DFT results

| compound | symmetry | case | theory | remark | mean atomic volume [Å³/atom] | measured |
|---|---|---|---|---|---|---|
| AgRu7 | #225 | - | N12 | - | 14 | - |
| RuMnPt3Ni | P4mm | at 2 GPa | PET-OMat-S (machine-learned potential) | - | 14 | - |
| Pb2SnSiSb4 | #82 | at 1.5 gigapascals | TM | - | 26 | - |
| Cd2Zn3Ga3 | #155 | +1% (0001) biaxial strain | DFT-r2SCAN | - | 18 | - |
| beta-NbPt3 | - | at 15 gigapascals | PET-OMAD-S (machine-learned potential) | - | 15 | NbPt3 (P21/m) at ambient pressure: volume 15.35 Å³/atom (diffraction) |
| L12 Ni3In | - | ISPIN = 1 | DFT-r2SCAN | - | 13 | - |
| PtAs2O2 | R-3m | - | rev-vdW-DF2 | - | 16 | - |
| FeIr6Cu | P4/mmm | - | BLYP | doubtful | 15 | - |
| Sr2SnI6 | #166 | at 1 gigapascals | r²SCAN+D3(BJ) | - | 42 | - |
| HfTe2 | #186 | - | DFT (LDA) | - | 28 | - |
| BaSr3Sc2O6 | #5 | - | DFT-PBEsol | - | 16 | - |
| Ti | #229 | - | SCAN | - | 17 | volume 17.68 Å³/atom (298 K, diffraction) |
| AlZr5C6 | #12 | - | DFT-r2SCAN | - | 13 | - |
| CoCu2 | #164 | -3% (0001) biaxial strain | PET-OMat-S (machine-learned potential) | - | 11 | - |
| Sc2AuAl | P4/mmm | - | PET-MAD-S 1.6 (machine-learned potential) | - | 19 | - |
| RuGaF6 | #148 | - | SevenNet-l3i5 (machine-learned potential) | - | 13 | - |
| CdHgSSe | P3m1 | -0.8% biaxial strain in the (0001) plane | DFT-r2SCAN | - | 27 | - |
| CsKPH5 | Cm | - | DFT-HSE06 | - | 21 | - |
| Cu2InGaO4 | P-6m2 | - | DFT (LDA) | - | 12 | - |
| AuAl8 | I4/mmm | -1.5% biaxial strain in the (100) plane | MACE-MPA-0 (machine-learned potential) | - | 16 | - |
| Cu2SrSe2 | #164 | - | DFT-HSE06 | - | 21 | - |
| Sc2O | #164 | - | DFT-r2SCAN | - | 16 | - |
| Ti2Co3NiAl10 | #38 | uniaxial strain ε = +1.6% along [010] | EAM (force field) | - | 15 | - |
| YPdGeSi | Cmcm | +1.5% biaxial strain in the (010) plane | DFT-r2SCAN | - | 19 | - |